r²SCAN+U predicts that Li$_{3}$FeO$_{4}$ (space group P2/c, monoclinic) has a B/G ratio of 1.34, a longitudinal speed of sound of 7.58 km s⁻¹, a shear wave velocity of 4.63 km s⁻¹, a Debye sound velocity v$_{D}$ of 5.11 km s⁻¹, a Θ$_{D}$ of 756 K and a minimum phonon thermal conductivity of 2.3 W/m·K.
r²SCAN+rVV10 gives BaFe$_{2}$Se$_{3}$ (space group Pmc2$_{1}$, orthorhombic) a B/G ratio of 2.00, a longitudinal speed of sound of 3.51 km s⁻¹, a shear wave velocity of 1.93 km s⁻¹, a Debye sound velocity v$_{D}$ of 2.15 km s⁻¹, a Θ$_{D}$ of 219 K and a minimum phonon thermal conductivity of 0.48 W/m·K. As measured, BaFe2Se3 (orthorhombic, double chains of edge-sharing FeSe4 tetrahedra, Pnma) has a Debye temperature of 205 K (single crystal, calorimetric, heat capacity).
r²SCAN+U gives FeGeSbO$_{6}$ (space group P4$_{2}$nm, tetragonal) a B/G ratio of 1.89, a longitudinal speed of sound of 7.90 km s⁻¹, a shear wave velocity of 4.40 km s⁻¹, a Debye sound velocity v$_{D}$ of 4.90 km s⁻¹, a Θ$_{D}$ of 667 K and a minimum phonon thermal conductivity of 1.9 W/m·K.
DFT-r2SCAN gives LaTa$_{6}$Sn$_{6}$ (space group P6/mmm, hexagonal) (remark: metallic, and in good metals electrons carry most of the heat) a B/G ratio of 1.54, a longitudinal speed of sound of 4.73 km s⁻¹, a shear wave velocity of 2.79 km s⁻¹, a Debye sound velocity v$_{D}$ of 3.09 km s⁻¹, a Θ$_{D}$ of 331 K and a minimum phonon thermal conductivity of 0.74 W/m·K.
DFT-r2SCAN predicts that Y3Ga11 (space group Immm) (remark: metallic, and in good metals electrons carry most of the heat) has a B/G ratio of 2.45, a longitudinal speed of sound of 4.27 km s⁻¹, a shear wave velocity of 2.19 km s⁻¹, a Debye sound velocity v$_{D}$ of 2.46 km s⁻¹, a Θ$_{D}$ of 275 K and a minimum phonon thermal conductivity of 0.68 W/m·K.
DFT-r2SCAN gives LaRh$_{5}$Sb$_{2}$ (space group Immm, orthorhombic) (remark: metallic, and in good metals electrons carry most of the heat) a B/G ratio of 2.96, a longitudinal speed of sound of 4.77 km s⁻¹, a shear wave velocity of 2.30 km s⁻¹, a Debye sound velocity v$_{D}$ of 2.59 km s⁻¹, a Θ$_{D}$ of 290 K and a minimum phonon thermal conductivity of 0.74 W/m·K.
DFT-r2SCAN gives Mg$_{3}$PdSn (space group Pmma, orthorhombic) (remark: metallic, and in good metals electrons carry most of the heat) a B/G ratio of 2.38, a longitudinal speed of sound of 4.34 km s⁻¹, a shear wave velocity of 2.25 km s⁻¹, a Debye sound velocity v$_{D}$ of 2.52 km s⁻¹, a Θ$_{D}$ of 274 K and a minimum phonon thermal conductivity of 0.65 W/m·K.
DFT-r2SCAN predicts that Ba$_{6}$Si$_{2}$O (space group P2$_{1}$/c, monoclinic) has a B/G ratio of 1.87, a longitudinal speed of sound of 2.97 km s⁻¹, a shear wave velocity of 1.66 km s⁻¹, a Debye sound velocity v$_{D}$ of 1.84 km s⁻¹, a Θ$_{D}$ of 164 K and a minimum phonon thermal conductivity of 0.31 W/m·K.
DFT-r2SCAN gives Ca2Ag7Al3 (space group P2/m) (remark: metallic, and in good metals electrons carry most of the heat) a B/G ratio of 2.26, a longitudinal speed of sound of 4.41 km s⁻¹, a shear wave velocity of 2.33 km s⁻¹, a Debye sound velocity v$_{D}$ of 2.60 km s⁻¹, a Θ$_{D}$ of 287 K and a minimum phonon thermal conductivity of 0.69 W/m·K.
r²SCAN+rVV10 gives C$_{8}$H$_{5}$CuN$_{2}$O$_{2}$ (space group P2$_{1}$/c, monoclinic) a B/G ratio of 2.37, a longitudinal speed of sound of 3.82 km s⁻¹, a shear wave velocity of 1.98 km s⁻¹, a Debye sound velocity v$_{D}$ of 2.22 km s⁻¹, a Θ$_{D}$ of 314 K and a minimum phonon thermal conductivity of 0.98 W/m·K.
DFT-r2SCAN predicts that Sr$_{2}$PdCu$_{3}$As$_{4}$ (space group P-4m2, tetragonal) (remark: metallic, and in good metals electrons carry most of the heat) has a B/G ratio of 2.46, a longitudinal speed of sound of 4.41 km s⁻¹, a shear wave velocity of 2.27 km s⁻¹, a Debye sound velocity v$_{D}$ of 2.54 km s⁻¹, a Θ$_{D}$ of 283 K and a minimum phonon thermal conductivity of 0.70 W/m·K.
DFT-r2SCAN gives Na10CaSn12 (space group I-43m) a B/G ratio of 1.90, a longitudinal speed of sound of 3.17 km s⁻¹, a shear wave velocity of 1.76 km s⁻¹, a Debye sound velocity v$_{D}$ of 1.96 km s⁻¹, a Θ$_{D}$ of 187 K and a minimum phonon thermal conductivity of 0.38 W/m·K.
r²SCAN+rVV10 gives monoclinic Cs3SmP2S8 (space group #14) a B/G ratio of 1.97, a longitudinal speed of sound of 3.16 km s⁻¹, a shear wave velocity of 1.74 km s⁻¹, a Debye sound velocity v$_{D}$ of 1.94 km s⁻¹, a Θ$_{D}$ of 189 K and a minimum phonon thermal conductivity of 0.40 W/m·K.
DFT-r2SCAN predicts that Sr2CaGa2 (space group R-3m) (remark: metallic, and in good metals electrons carry most of the heat) has a B/G ratio of 2.20, a longitudinal speed of sound of 3.50 km s⁻¹, a shear wave velocity of 1.86 km s⁻¹, a Debye sound velocity v$_{D}$ of 2.08 km s⁻¹, a Θ$_{D}$ of 198 K and a minimum phonon thermal conductivity of 0.41 W/m·K.
DFT-r2SCAN predicts that NpOSe (space group P4/nmm, tetragonal) (remark: metallic, and in good metals electrons carry most of the heat) has a B/G ratio of 1.75, a longitudinal speed of sound of 4.43 km s⁻¹, a shear wave velocity of 2.52 km s⁻¹, a Debye sound velocity v$_{D}$ of 2.80 km s⁻¹, a Θ$_{D}$ of 320 K and a minimum phonon thermal conductivity of 0.78 W/m·K.
r²SCAN+rVV10 predicts that CsSb (cesium monoantimonide) (space group P2$_{1}$2$_{1}$2$_{1}$, orthorhombic) has a B/G ratio of 2.68, a longitudinal speed of sound of 2.15 km s⁻¹, a shear wave velocity of 1.07 km s⁻¹, a Debye sound velocity v$_{D}$ of 1.20 km s⁻¹, a Θ$_{D}$ of 100 K and a minimum phonon thermal conductivity of 0.19 W/m·K.
r²SCAN+rVV10 predicts that Cs5Nb2S4Cl9 (space group Immm) has a B/G ratio of 2.13, a longitudinal speed of sound of 2.91 km s⁻¹, a shear wave velocity of 1.56 km s⁻¹, a Debye sound velocity v$_{D}$ of 1.74 km s⁻¹, a Θ$_{D}$ of 167 K and a minimum phonon thermal conductivity of 0.35 W/m·K.
DFT-r2SCAN predicts that Ru$_{2}$SnP (space group Pmmn, orthorhombic) (remark: metallic, and in good metals electrons carry most of the heat) has a B/G ratio of 2.41, a longitudinal speed of sound of 5.58 km s⁻¹, a shear wave velocity of 2.88 km s⁻¹, a Debye sound velocity v$_{D}$ of 3.23 km s⁻¹, a Θ$_{D}$ of 381 K and a minimum phonon thermal conductivity of 0.99 W/m·K.
DFT-r2SCAN predicts that Y$_{2}$Rh$_{2}$Ir$_{3}$B$_{4}$ (space group Fmmm, orthorhombic) (remark: metallic, and in good metals electrons carry most of the heat) has a B/G ratio of 1.98, a longitudinal speed of sound of 5.74 km s⁻¹, a shear wave velocity of 3.15 km s⁻¹, a Debye sound velocity v$_{D}$ of 3.52 km s⁻¹, a Θ$_{D}$ of 438 K and a minimum phonon thermal conductivity of 1.2 W/m·K.
DFT-r2SCAN gives Ca$_{3}$NiGa$_{3}$Ge$_{2}$ (space group P-62m, hexagonal) (remark: metallic, and in good metals electrons carry most of the heat) a B/G ratio of 1.40, a longitudinal speed of sound of 5.10 km s⁻¹, a shear wave velocity of 3.08 km s⁻¹, a Debye sound velocity v$_{D}$ of 3.41 km s⁻¹, a Θ$_{D}$ of 376 K and a minimum phonon thermal conductivity of 0.86 W/m·K.
DFT-r2SCAN predicts that Rb$_{3}$(B$_{12}$H$_{12}$)Cl (space group R-3m, rhombohedral) has a B/G ratio of 1.52, a longitudinal speed of sound of 3.91 km s⁻¹, a shear wave velocity of 2.32 km s⁻¹, a Debye sound velocity v$_{D}$ of 2.56 km s⁻¹, a Θ$_{D}$ of 335 K and a minimum phonon thermal conductivity of 0.91 W/m·K.
r²SCAN+rVV10 gives CsErS2 (space group R-3m) a B/G ratio of 1.63, a longitudinal speed of sound of 4.08 km s⁻¹, a shear wave velocity of 2.37 km s⁻¹, a Debye sound velocity v$_{D}$ of 2.63 km s⁻¹, a Θ$_{D}$ of 258 K and a minimum phonon thermal conductivity of 0.53 W/m·K.
DFT-r2SCAN gives ordered Sr$_{0.5}$Ca$_{0.5}$Au$_{2}$ (space group Immm, orthorhombic) (remark: metallic, and in good metals electrons carry most of the heat) a B/G ratio of 3.26, a longitudinal speed of sound of 2.89 km s⁻¹, a shear wave velocity of 1.35 km s⁻¹, a Debye sound velocity v$_{D}$ of 1.52 km s⁻¹, a Θ$_{D}$ of 157 K and a minimum phonon thermal conductivity of 0.37 W/m·K.
DFT-r2SCAN gives HfTiPdAg (space group P4mm, tetragonal) (remark: metallic, and in good metals electrons carry most of the heat) a B/G ratio of 2.09, a longitudinal speed of sound of 4.51 km s⁻¹, a shear wave velocity of 2.44 km s⁻¹, a Debye sound velocity v$_{D}$ of 2.72 km s⁻¹, a Θ$_{D}$ of 312 K and a minimum phonon thermal conductivity of 0.78 W/m·K.
DFT-r2SCAN gives Ta$_{5}$Ge$_{3}$C (space group P6$_{3}$/mcm, hexagonal) (remark: metallic, and in good metals electrons carry most of the heat) a B/G ratio of 1.88, a longitudinal speed of sound of 5.16 km s⁻¹, a shear wave velocity of 2.88 km s⁻¹, a Debye sound velocity v$_{D}$ of 3.20 km s⁻¹, a Θ$_{D}$ of 386 K and a minimum phonon thermal conductivity of 0.99 W/m·K.
DFT-r2SCAN gives Sc$_{5}$TiZn$_{4}$ (space group P4/mmm, tetragonal) (remark: metallic, and in good metals electrons carry most of the heat) a B/G ratio of 1.70, a longitudinal speed of sound of 5.52 km s⁻¹, a shear wave velocity of 3.17 km s⁻¹, a Debye sound velocity v$_{D}$ of 3.52 km s⁻¹, a Θ$_{D}$ of 392 K and a minimum phonon thermal conductivity of 0.92 W/m·K.
DFT-r2SCAN gives Y$_{2}$Pd$_{9}$Sb (space group P4/mmm, tetragonal) (remark: metallic, and in good metals electrons carry most of the heat) a B/G ratio of 2.43, a longitudinal speed of sound of 4.67 km s⁻¹, a shear wave velocity of 2.41 km s⁻¹, a Debye sound velocity v$_{D}$ of 2.70 km s⁻¹, a Θ$_{D}$ of 313 K and a minimum phonon thermal conductivity of 0.80 W/m·K.
DFT-r2SCAN predicts that Cs$_{2}$AgZn(SCN)$_{5}$ (space group Pmn2$_{1}$, orthorhombic) has a B/G ratio of 2.14, a longitudinal speed of sound of 2.65 km s⁻¹, a shear wave velocity of 1.42 km s⁻¹, a Debye sound velocity v$_{D}$ of 1.59 km s⁻¹, a Θ$_{D}$ of 167 K and a minimum phonon thermal conductivity of 0.38 W/m·K.
DFT-r2SCAN gives La2PtCu3Al4 (space group P-4m2) (remark: metallic, and in good metals electrons carry most of the heat) a B/G ratio of 2.55, a longitudinal speed of sound of 4.60 km s⁻¹, a shear wave velocity of 2.33 km s⁻¹, a Debye sound velocity v$_{D}$ of 2.62 km s⁻¹, a Θ$_{D}$ of 292 K and a minimum phonon thermal conductivity of 0.73 W/m·K.
r²SCAN+rVV10 predicts that BaPtS6 (space group P-1) has a B/G ratio of 2.35, a longitudinal speed of sound of 3.17 km s⁻¹, a shear wave velocity of 1.65 km s⁻¹, a Debye sound velocity v$_{D}$ of 1.85 km s⁻¹, a Θ$_{D}$ of 179 K and a minimum phonon thermal conductivity of 0.38 W/m·K.
DFT-r2SCAN predicts that Y4Ag3Au (space group P4/mmm) (remark: metallic, and in good metals electrons carry most of the heat) has a B/G ratio of 2.46, a longitudinal speed of sound of 3.94 km s⁻¹, a shear wave velocity of 2.02 km s⁻¹, a Debye sound velocity v$_{D}$ of 2.27 km s⁻¹, a Θ$_{D}$ of 235 K and a minimum phonon thermal conductivity of 0.54 W/m·K.
DFT-r2SCAN predicts that CaNi$_{2}$Sn (space group R-3m, rhombohedral) (remark: metallic, and in good metals electrons carry most of the heat) has a B/G ratio of 2.10, a longitudinal speed of sound of 4.46 km s⁻¹, a shear wave velocity of 2.41 km s⁻¹, a Debye sound velocity v$_{D}$ of 2.69 km s⁻¹, a Θ$_{D}$ of 296 K and a minimum phonon thermal conductivity of 0.71 W/m·K.